Computed values

[HSE06] CsScS2 (P6_3/mmc, hexagonal), (11-20) facet, 3.8 Å thick: E_vac − E_VBM = 5.51 eV
[r2SCAN] Hg3ZnTe4 (I-42m), (100) surface, 16.0 Å film: E_vac − E_VBM = 5.30 eV
[HSE06] MgSnGe2O6 (R3, rhombohedral), isolated sheet, 1 ML (remark: doubtful): E_vac − E_VBM = 6.55 eV
[PBEsol] Cu2GeS3 (Imm2), (100) surface, 9.4 Å film: E_vac − E_VBM = 5.18 eV
[HISS] Al3PAs2 (C2, monoclinic), (100) facet, 11.9 Å thick: E_vac − E_VBM = 6.22 eV
[HISS] K6AsBi (P-6m2, hexagonal), (11-20) facet, 8.9 Å thick: E_vac − E_VBM = 2.73 eV
[N12] ordered Hf0.25Zr0.75S2, isolated sheet: E_vac − E_VBM = 6.25 eV
[r2SCAN] Sr2SeBr2, Cl substituting for Br in a sheet, 1 in 14 (remark: doubtful): E_vac − E_VBM = 7.00 eV
[HSE06] BaIrAlO6 (P312), (11-20) surface, 5.1 Å film: E_vac − E_VBM = 6.94 eV
[HSE06] Sr2Sn3O8 (C2/m, monoclinic), (110) facet, 11.1 Å thick: E_vac − E_VBM = 6.46 eV
[HSE06] Pt3SeS5, Cu on the Pt site (next to 6 S) in a sheet, site fraction 1/9 (remark: doubtful): E_vac − E_VBM = 6.37 eV
[PBEsol] SnPS3, isolated sheet: E_vac − E_VBM = 5.68 eV
[HSE06] Tl2MnSnTe4 (I-42m), (100) surface, 8.4 Å film (remark: not the ground state): E_vac − E_VBM = 5.80 eV
[r2SCAN] SrZrO3 (C2/c, monoclinic), (110) facet, 11.1 Å thick: E_vac − E_VBM = 4.88 eV
[HSE12+SOC] NaLiZnSe2 (C2/m, monoclinic), (010) facet, 4.0 Å thick: E_vac − E_VBM = 5.89 eV
[MS-PBEl] Ca4InSb (P4/mmm, tetragonal), (101) facet, 8.6 Å thick: E_vac − E_VBM = 2.29 eV
[r2SCAN] SrSnO3 (R-3c, rhombohedral), (11-20) facet, 5.8 Å thick: E_vac − E_VBM = 5.80 eV; vs experiment: SrSnO3 (Pnma): ionisation energy 7.923 eV (film, 11 nm, in situ UPS)
[rVV10] CaMgP2Se6 (R3), sheet, 3 layers: E_vac − E_VBM = 6.27 eV
[EV93] Li2HgSiSe4 (I-42m, tetragonal), (100) facet, 5.7 Å thick: E_vac − E_VBM = 5.03 eV
[HISS] Pb5SSe3Te (I4mm, tetragonal), (100) facet, 8.7 Å thick: E_vac − E_VBM = 5.05 eV
[r2SCAN] InGaAlP3 (Cc, monoclinic), (010) facet, 5.9 Å thick: E_vac − E_VBM = 5.52 eV
[BEEF-vdW] Cd3ZnS4 (R3m), (11-20) surface, 6.0 Å film: E_vac − E_VBM = 6.18 eV
[PBEsol] BaNbRhO6 (P312, trigonal), (11-20) facet, 5.3 Å thick: E_vac − E_VBM = 5.76 eV
[HSE06] Sr2MgZnBi4 (I-4m2), (100) surface, 4.5 Å film: E_vac − E_VBM = 4.29 eV